First-principles data

When HfGeTiSiO8 in I-4m2 is calculated with DFT-PBE, the calculated energy band gap is 1.17 eV. When a (0 1 0)-oriented CuNiCo surface in Imm2, #44 (film 8.8 angstroms in thickness) is calculated with DFT-PBE (remark: doubtful: it includes the strain energy of another functional's geometry), the γ_surf is 2.39 J/m2. We ran PET-OMat-S (machine-learned potential) on TaTiSi₂ in Immm, #71 and found that its volume per atom is 15.3 A^3/atom. When AlCuLi₂As₂ in R3m, #160 is calculated with DFT-PBEsol, the E_form is -0.43 eV atom⁻¹. When a neutral Se vacancy (site 2 of 6) in ZrHf₃Se₆Te₂ in Pm, #6 (24-atom supercell, referenced to the pure elements) is calculated with MACE-MPA-0+D3(BJ) (machine-learned potential), the energy of formation is 3.17 eV. When the (11-20) surface of InGaMgO4 in R3m (5.1 Å film) is calculated with DFT-PBE, the E_vac − E_VBM is 5.78 eV. When ruthenium in Im-3m, #229 is calculated with DFT (LDA), the volume per atom is 13.6 A^3/atom. Experimentally, Ru (P63/mmc) has a volume of 13.57 Å³/atom (diffraction). We ran DFT-PBE on GaB₂P₃ in Cmc2₁, #36 and found that its a-axis length is 3.384 Å, its unit-cell edge length b is 18.07 Å and its lattice constant c is 5.656 Å. We ran DFT-r2SCAN on the (11-20) surface of Zr2AlC MAX phase in P63/mmc (6.6 Å film) and found that its γ_surf is 2.01 J/m2. We ran DFT (LDA) on a nanosheet of HfSSe in C2/m, #12 (2-layer) and found that its electron affinity χ is 5.39 eV. We ran RPBE on a sheet of Re2CrMoO12 and found that its density of electronic states g(E) within roughly 0.4 eV on either side of the Fermi level is 0.144 states/eV per atom, its spin polarization around the Fermi energy is 15.13 %, its largest single-site spin moment (m_max) is 0.886 Bohr magnetons and its ΔE_mix vs. isostructural 2D ReMoO₆ and 2D ReCrO₆ is -16.64 meV per atom. We ran DFT-r2SCAN on Cd substituting for Mg (site 1 of 7) in BaMg14Ga in Amm2 (1 in 28) and found that its density of electronic states g(E) within roughly 0.4 eV on either side of the Fermi level is 0.441 states/eV per atom.